First-principles data

Crystal  Space group  System  Theory  Remark  Calculated energy band gap [eV]  expt.
ordered Mg₀.₅Zn₀.₅O  Pmn2₁  +1.5% uniaxial strain along [001]  PBE  -  1.76  Mg0.5Zn0.5O (alloy): band gap = 4.5 eV (film, metastable solid solution)
Cu₂In₂S₃Se  C2  -  WC  doubtful: the gap is so narrow that the bands may be crossed or inverted  0.02  CuInSe0.5S1.5 (alloy, I-42d): band gap = 1.33 eV (film, 295 K, optical transmission)